DFT results

MGGAC gives Hf2Ti2O (P4/mmm, tetragonal) ([110] axis strained by +2%, remaining dimensions unchanged) a D(E) averaged from about 0.2 eV below to about 0.2 eV above EF of 0.632 states/eV per atom.
PET-OMat-S+D3(BJ) (machine-learned potential) gives Li2HgGeS2Se2 (C2, monoclinic) a B0 of 42 GPa.
r2SCAN gives SrCa2O3 (P-3m1) (at 6 GPa) an average volume per atom of 14.1 Å³ per atom.
r2SCAN gives body-centered cubic Ta (-1.2% strain applied along the [111] axis) a D(E) averaged from about 0.2 eV below to about 0.2 eV above EF of 1.273 states/eV per atom, an avg. Fermi velocity vF of 6.155 10⁵ m/s, a direction-averaged ωp of 8.878 eV, an unscreened plasma energy in the basal plane of 8.865 eV, a Drude ħω_p (c-axis component) of 8.904 eV and a bulk resistivity × MFP, directional mean of 4.321 10⁻¹⁶ Ω m². Experiment gives unstrained Ta (Im-3m) a plasma energy of 7.2 eV (295 K, Drude fit) and a plasma energy of 6.2 eV.
SOGGA predicts that Fe3Co2 (Fmmm) has a net magnetization of 2.20 μB per atom.
HSE06 gives Sr2Ru4Ge2AsP (Amm2) (+2% biaxial strain in the (100) plane) a calculated electronic band gap of 0.00 eV.
HSE06 predicts that Cd3FeCu2O6 (C2/m, monoclinic) (remark: doubtful) has a ΔEf of -0.84 eV per atom.
LDA predicts that Hg2SSe (P-4m2, tetragonal) (remark: without LO-TO splitting) has a maximum zone-center phonon frequency (no LO-TO splitting) of 263 cm-1.